Computed values

Q: What does HSE06 give for CuGa3P2Se2 (space group P-4m2)?
A: The calculated widest band gap in the vicinity of the Fermi level is 1.661 eV and the calculated gap between the highest occupied and lowest unoccupied levels is 1.661 eV.

Q: What does HSE06 give for a neutral Ge interstitial in Sn<sub>5</sub>GeSi<sub>4</sub> (space group Cm) (supercell of 30 atoms)?
A: The calculated widest band gap in the vicinity of the Fermi level is 0.445 eV and the calculated gap between the highest occupied and lowest unoccupied levels is 0.000 eV.

Q: What does HSE06 give for Ni2GeO4 (space group Fd-3m)?
A: The calculated widest band gap in the vicinity of the Fermi level is 3.720 eV, the calculated gap between the highest occupied and lowest unoccupied levels is 3.720 eV and the largest on-site spin moment is 1.738 Bohr magnetons.
When it is measured, the ordered moment is 2.2 μB (cubic, for Ni, 4.2 K).

Q: What does HSE06 give for Cd substituting for Ag in chalcopyrite AgAlS2 (space group I-42d) (1 in 8)?
A: The calculated widest band gap in the vicinity of the Fermi level is 2.747 eV and the calculated gap between the highest occupied and lowest unoccupied levels is 0.000 eV.
In the lab, undoped AgAlS2 (I-42d) shows a band gap of 3.13 eV (single crystal, room-temperature gap).

Q: What does DSH give for a neutral O vacancy (site 1 of 3) in K<sub>2</sub>TaNbO<sub>6</sub> (space group Imm2) (supercell of 30 atoms) (remark: doubtful: the moment doesn't fit the electron count, so bands are partly filled on this k-mesh)?
A: The calculated widest band gap in the vicinity of the Fermi level is 3.292 eV, the calculated gap between the highest occupied and lowest unoccupied levels is 0.000 eV, the total spin magnetic moment of the cell is 1.75 Bohr magnetons and the largest on-site spin moment is 0.182 Bohr magnetons.
In the lab, undoped KTa0.5Nb0.5O3 (alloy) shows a band gap of 3.6 eV.

Task: estimate the LDA result for N-site C (site 3 of 4) in InGa<sub>3</sub>N<sub>4</sub> (space group R3m) (x_C = 6.25%).
Answer: calculated widest band gap in the vicinity of the Fermi level 0.284 eV and calculated gap between the highest occupied and lowest unoccupied levels 0.000 eV
Experiment gives InGa3N4 (alloy, P63mc) a band gap of 2.55 eV (film, 105 nm, 295 K, optical transmission).

Task: estimate the HSE06 result for Na<sub>2</sub>TlPO<sub>4</sub> (space group I-42m).
Answer: calculated widest band gap in the vicinity of the Fermi level 4.823 eV and calculated gap between the highest occupied and lowest unoccupied levels 4.823 eV

Task: estimate the r²SCAN0 result for a neutral S vacancy (next to 2 Cd and 2 Mg) in MgCd<sub>5</sub>S<sub>2</sub>Te<sub>4</sub> (space group Cm) (supercell of 24 atoms).
Answer: calculated widest band gap in the vicinity of the Fermi level 2.422 eV and calculated gap between the highest occupied and lowest unoccupied levels 2.422 eV

Task: estimate the sX-LDA result for Al-site Ni in LiCd<sub>2</sub>AlSe<sub>4</sub> (space group I-4) (substituted fraction x = 1/5) (remark: doubtful: the run may have ended in a false, metastable or unconverged electronic or spin state).
Answer: calculated widest band gap in the vicinity of the Fermi level 1.845 eV, calculated gap between the highest occupied and lowest unoccupied levels 0.228 eV and largest on-site spin moment 1.806 Bohr magnetons

Task: estimate the r2SCAN result for In<sub>2</sub>Al<sub>3</sub>N<sub>5</sub> (space group I-4m2).
Answer: calculated widest band gap in the vicinity of the Fermi level 1.882 eV and calculated gap between the highest occupied and lowest unoccupied levels 1.882 eV

Q: What does PBEsol give for Hg-site Bi in K<sub>2</sub>HgGeI<sub>6</sub> (space group R3) (substituted fraction x = 1/4)?
A: The calculated widest band gap in the vicinity of the Fermi level is 1.220 eV and the calculated gap between the highest occupied and lowest unoccupied levels is 0.000 eV.

Q: What does HSE06 give for KNa<sub>2</sub>P (space group Pmmn)?
A: The calculated widest band gap in the vicinity of the Fermi level is 0.879 eV and the calculated gap between the highest occupied and lowest unoccupied levels is 0.879 eV.

Task: estimate the DD-RSH-CAM+SOC result for HfPb<sub>11</sub>O<sub>16</sub> (space group C222).
Answer: calculated widest band gap in the vicinity of the Fermi level 2.905 eV and calculated gap between the highest occupied and lowest unoccupied levels 2.905 eV

Task: estimate the HSE06 result for Ag2In2STe3 (space group C2).
Answer: calculated widest band gap in the vicinity of the Fermi level 1.042 eV and calculated gap between the highest occupied and lowest unoccupied levels 1.042 eV

Task: estimate the HSE06 result for O-site Cl in a sheet of NiO<sub>2</sub> (substituted fraction x = 1/24) (remark: doubtful: differences from other cells or methods may come from unequal k-meshes, smearings or other settings).
Answer: calculated widest band gap in the vicinity of the Fermi level 1.428 eV, calculated gap between the highest occupied and lowest unoccupied levels 1.428 eV and largest on-site spin moment 0.807 Bohr magnetons

Task: estimate the B1WC result for C-site Al in MgSnC<sub>2</sub>O<sub>6</sub> (space group R-3) (substituted fraction x = 1/14).
Answer: calculated widest band gap in the vicinity of the Fermi level 3.701 eV, calculated gap between the highest occupied and lowest unoccupied levels 0.518 eV, total spin magnetic moment of the cell 1 Bohr magnetons and largest on-site spin moment 0.123 Bohr magnetons